Simulation summary

- Co₄Ni₅PtCu₂ (I4/mmm): PET-OMat-S (machine-learned potential) compression modulus 183 GPa
- YCoAl₅ (P4/mmm): r2SCAN+rVV10 DOS within ~0.2 eV of EF 0.258 states/eV per atom
- wurtzite InP (P6₃mc), -2.4% strain along the [112̄0] axis, no transverse cell relaxation: r2SCAN theoretical bandgap 1.1 eV [observed: InP (P63mc): band gap = 1.42 eV (nanostructure, 300 K, photoluminescence)]
- CuPSe (Pmn2₁): MACE-MPA-0 (machine-learned potential) polycrystalline shear modulus in the Voigt-Reuss-Hill approximation 21.74 GPa, VRH Young's modulus 57.81 GPa, νH 0.330, aggregate compressional wave velocity VP 4.010 km s⁻¹, transverse sound velocity vt of the polycrystalline aggregate 2.021 km s⁻¹, θD^el 257.2 K
- Cd6STe5 (C2/m): PBEsol mean atomic volume 26 Å³/atom
- GdAlO₃ (R3̄c): PBEsol+U+D4 mean atomic volume 10 Å³/atom [observed: GdAlO3 (Pnma): volume = 10.38 Å³/atom (295 K, diffraction)]
- zincblende BP (F4̄3m), -2.4% strain along the [001] axis, no transverse cell relaxation: r2SCAN (remark: without LO-TO splitting) ω_max(Γ) 839 1/cm [observed: unstrained BP (zinc blende, F-43m): highest zone-centre phonon = 794 cm⁻¹ (300 K, Raman scattering)]
- ScGaAlN₃ (I4mm): HSE06 theoretical bandgap 2.0 eV
- InGa₃NAs₃ (Pm), (010) biaxial strain, ε = +3%: TM DOS within ~0.2 eV of EF 0.075 states/eV per atom
- CdZn3Se2Te2 (Cm): r2SCAN theoretical bandgap 1.1 eV
- D022 VPd₃, [100]–[001] shear strain: +1.5%: r2SCAN net magnetization 0.3 μ_B/atom
- TaNi₂Si₂ (I4/mmm): PET-OMat-S (machine-learned potential) mean atomic volume 13 Å³/atom
- TaNbZn₂ (P4/mmm): TPSS enthalpy of formation 0.0 eV/atom
- Mg₂CdZn₂Se₅ (R3m): HSE06 electron band mass 0.15 m_e
- MgCd₃SeTeS₂ (Amm2): MACE-MPA-0 (machine-learned potential) polycrystalline shear modulus in the Voigt-Reuss-Hill approximation 14.64 GPa, VRH Young's modulus 39.49 GPa, maximum zone-centre phonon frequency ω_max of the modelled cell 299.6 1/cm, energy of mixing ΔE_mix (reference states: MgCd₃SeTe₃ and MgCd₃SeS₃, both in space group Amm2) 22.61 meV/atom, νH 0.349, aggregate compressional wave velocity VP 3.738 km s⁻¹
- InSbSe₃ (Cmc2₁): MACE-MPA-0+D3(BJ) (machine-learned potential) lowest zone-center optical phonon frequency (negative if imaginary) 24.97 1/cm
- TiWRuC (P6̄m2): PBEsol elastic stiffness coefficient c33 506.6 GPa, elastic stiffness coefficient c44 66.85 GPa, νH 0.331, aggregate compressional wave velocity VP 6.025 km s⁻¹, transverse sound velocity vt of the polycrystalline aggregate 3.031 km s⁻¹, θD^el 437.0 K
- Ga₃Al₂P₂Sb₃ (R3m): PBEsol DOS within ~0.2 eV of EF 0.030 states/eV per atom, polycrystalline shear modulus in the Voigt-Reuss-Hill approximation 34.30 GPa, VRH Young's modulus 86.80 GPa, elastic stiffness coefficient c11 110.8 GPa, elastic stiffness coefficient c12 39.26 GPa, elastic stiffness coefficient c13 32.06 GPa
- RbTlSe (R3m): PBEsol compression modulus 16 GPa
- ScSbS2F2 (Pmn21): rVV10 θD^el 231.0 K
- SrBaTi₂N₄ (P4mm): PBEsol elastic stiffness coefficient c13 71.89 GPa, elastic stiffness coefficient c33 147.0 GPa, elastic stiffness coefficient c44 43.56 GPa, νH 0.314, aggregate compressional wave velocity VP 6.009 km s⁻¹, transverse sound velocity vt of the polycrystalline aggregate 3.132 km s⁻¹
- Ti₆CdCu₂ (Fmmm): PBEsol+DMFT maximum PM-phase persistent d-shell moment 0.137 μ_B, max. instantaneous d moment 1.692 μ_B, quasiparticle mass renormalization 1.187
- Al₄P₃As (R3m), (0001)-plane biaxial strain: -1.5%, cell clamped out of plane: r2SCAN strain energy Es 6.684 meV/atom, mean in-plane stress σ∥ (positive = tensile) -3.481 GPa
- CGe₅Si₂ (P3m1): r2SCAN mass density 4.615 g/cc, average distance from each atom to its closest neighbor 2.250 Å, cell length a 3.791 Å, c 12.47 Å, mean C-site bond distance (CN = 4) 2.196 Å